Task: estimate the PBEsol result for tetragonal YAlN2 in I41/amd (remark: without LO-TO splitting).
Answer: highest phonon wavenumber at q = 0 (without LO–TO splitting) 634 1/cm

Q: What does PBE give for greenockite (cadmium(II) sulfide) (remark: without LO-TO splitting)?
A: The highest phonon wavenumber at q = 0 (without LO–TO splitting) is 280 1/cm.
Measurements on CdS (F-43m) find a highest zone-centre phonon of 246 cm⁻¹ (film, 4.1 nm, 100 K, in situ resonant Raman).

Q: What does PBE give for cubic strontium hydride fluoride in F-43m (in the BaHF lattice) (remark: doubtful; without LO-TO splitting)?
A: The highest phonon wavenumber at q = 0 (without LO–TO splitting) is 549 1/cm.

Q: What does PBE give for trigonal Cd2ZnS2Se in P3m1 (remark: without LO-TO splitting)?
A: The highest phonon wavenumber at q = 0 (without LO–TO splitting) is 304 1/cm.

Q: What does PBEsol give for rock-salt CsF in Fm-3m (+4.5% biaxial strain in the (001) plane, other dimensions held) (remark: without LO-TO splitting)?
A: The highest phonon wavenumber at q = 0 (without LO–TO splitting) is 118 1/cm.
In experiments on CsF (Fm-3m), the highest zone-centre phonon is 127 cm⁻¹ (film, far-infrared transmission).

Task: estimate the revTPSS result for AlSb in F-43m (remark: without LO-TO splitting).
Answer: highest phonon wavenumber at q = 0 (without LO–TO splitting) 311 1/cm
When it is measured, the highest zone-centre phonon is 319 cm⁻¹ (infrared reststrahlen reflectivity).

Task: estimate the PET-OMat-S (machine-learned potential) result for monoclinic Nb2CoInS2 in Pm (remark: without LO-TO splitting).
Answer: highest phonon wavenumber at q = 0 (without LO–TO splitting) 379 1/cm

Q: What does PBE+D3(BJ) give for monoclinic BaSeS in Cc (remark: without LO-TO splitting)?
A: The highest phonon wavenumber at q = 0 (without LO–TO splitting) is 327 1/cm.

Task: estimate the GFN1-xTB (tight binding) result for AlB4N3P2 in Cm (remark: without LO-TO splitting).
Answer: highest phonon wavenumber at q = 0 (without LO–TO splitting) 1167 1/cm

Task: estimate the PET-MAD-S 1.6+D3(BJ) (machine-learned potential) result for alpha-platinum(IV) oxide in P-3m1 (under biaxial strain of +2.4% in the (0001) plane) (remark: without LO-TO splitting).
Answer: highest phonon wavenumber at q = 0 (without LO–TO splitting) 549 1/cm
As measured, unstrained PtO2 (α, P-3m1) has a highest zone-centre phonon of 560 cm⁻¹ (Eg, highest of Raman-active modes only, Raman scattering).

Q: What does PBE give for hexagonal ordered Hf0.5Zr0.5 in P-6m2 (remark: without LO-TO splitting)?
A: The highest phonon wavenumber at q = 0 (without LO–TO splitting) is 125 1/cm.

Q: What does PET-OMat-S (machine-learned potential) give for In5SbAs4 in I-4m2 (remark: without LO-TO splitting)?
A: The highest phonon wavenumber at q = 0 (without LO–TO splitting) is 206 1/cm.

Task: estimate the PET-OMat-S (machine-learned potential) result for tetragonal ordered Mg0.2Hg0.8Se in I-4m2 (remark: without LO-TO splitting).
Answer: highest phonon wavenumber at q = 0 (without LO–TO splitting) 271 1/cm

Task: estimate the PET-MAD-S 1.6+D3(BJ) (machine-learned potential) result for orthorhombic HfSnO4 in Cmmm (ε_[001] = +1.2%, uniaxial) (remark: without LO-TO splitting).
Answer: highest phonon wavenumber at q = 0 (without LO–TO splitting) 784 1/cm

Task: estimate the PET-OMat-S+D3(BJ) (machine-learned potential) result for FeSi-type cobalt monosilicide (remark: without LO-TO splitting).
Answer: highest phonon wavenumber at q = 0 (without LO–TO splitting) 453 1/cm
Experiment gives CoSi (P213) a highest zone-centre phonon of 423.4 cm⁻¹ (B20 cubic, single crystal, 40 K, inelastic neutron scattering).

Task: estimate the MEAM (force field) result for MnFe2 in P-3m1 (remark: without LO-TO splitting).
Answer: highest phonon wavenumber at q = 0 (without LO–TO splitting) 256 1/cm

Task: estimate the PET-OMat-S (machine-learned potential) result for InBSb2 in P3m1 (remark: without LO-TO splitting).
Answer: highest phonon wavenumber at q = 0 (without LO–TO splitting) 455 1/cm

Q: What does SevenNet-l3i5 (machine-learned potential) give for beta-Si3N4 in P63/m (at 5 GPa) (remark: without LO-TO splitting)?
A: The highest phonon wavenumber at q = 0 (without LO–TO splitting) is 1042 1/cm.
As measured, Si3N4 (P63/m) at ambient pressure has a highest zone-centre phonon of 1047 cm⁻¹ (Raman).

Q: What does PET-MAD-S 1.6 (machine-learned potential) give for B2 TiZn (remark: without LO-TO splitting)?
A: The highest phonon wavenumber at q = 0 (without LO–TO splitting) is 227 1/cm.

Task: estimate the SevenNet-l3i5 (machine-learned potential) result for TiTaW in Imma (remark: without LO-TO splitting).
Answer: highest phonon wavenumber at q = 0 (without LO–TO splitting) 299 1/cm

Task: estimate the PET-MAD-S 1.6 (machine-learned potential) result for cubic nickel disilicide in Fm-3m (4.5 GPa) (remark: without LO-TO splitting).
Answer: highest phonon wavenumber at q = 0 (without LO–TO splitting) 346 1/cm

Q: What does PET-MAD-S 1.6 (machine-learned potential) give for CuGaW2O8 in P2 (remark: without LO-TO splitting)?
A: The highest phonon wavenumber at q = 0 (without LO–TO splitting) is 824 1/cm.

Task: estimate the PET-OMAD-S (machine-learned potential) result for L12 Pd3Au (ε_biax = +2% in the (110) plane, all other strains zero) (remark: without LO-TO splitting).
Answer: highest phonon wavenumber at q = 0 (without LO–TO splitting) 193 1/cm

Q: What does PW91 give for CuAu-ordered GaSb0.5As0.5 (remark: without LO-TO splitting)?
A: The highest phonon wavenumber at q = 0 (without LO–TO splitting) is 228 1/cm.

Task: estimate the r2SCAN+D3(BJ) result for 3R-tantalum(IV) sulfide in R3m (1 GPa) (remark: without LO-TO splitting).
Answer: highest phonon wavenumber at q = 0 (without LO–TO splitting) 411 1/cm
Measurements on TaS2 (2H, P63/mmc) at ambient pressure find a highest zone-centre phonon of 400 cm⁻¹ (Raman spectroscopy).

Task: estimate the GFN1-xTB (tight binding) result for tetragonal ordered GaP0.75As0.25 in P-4m2 (under biaxial strain of -0.8% in the (001) plane) (remark: without LO-TO splitting).
Answer: highest phonon wavenumber at q = 0 (without LO–TO splitting) 341 1/cm

Q: What does MACE-MPA-0 (machine-learned potential) give for Ru3Ni2 in P-3m1 (remark: without LO-TO splitting)?
A: The highest phonon wavenumber at q = 0 (without LO–TO splitting) is 238 1/cm.

Q: What does PET-MAD-S 1.6 (machine-learned potential) give for trigonal Ge2Sn9C in P3m1 (remark: without LO-TO splitting)?
A: The highest phonon wavenumber at q = 0 (without LO–TO splitting) is 539 1/cm.

Task: estimate the PET-OMat-S (machine-learned potential) result for monoclinic ordered Hf0.5Zr0.5VSi2 in Pm (remark: without LO-TO splitting).
Answer: highest phonon wavenumber at q = 0 (without LO–TO splitting) 430 1/cm

Task: estimate the PBE+D3 result for 2H-gold (under biaxial strain of -0.8% in the (11-20) plane) (remark: without LO-TO splitting).
Answer: highest phonon wavenumber at q = 0 (without LO–TO splitting) 152 1/cm

Q: What does PBEsol give for B2 ScRu in Pm-3m (ε_[001] = -3.6%, uniaxial) (remark: without LO-TO splitting)?
A: The highest phonon wavenumber at q = 0 (without LO–TO splitting) is 232 1/cm.

Q: What does SevenNet-l3i5 (machine-learned potential) give for tetragonal Sr3ZrRuO7 in I4mm (remark: without LO-TO splitting)?
A: The highest phonon wavenumber at q = 0 (without LO–TO splitting) is 657 1/cm.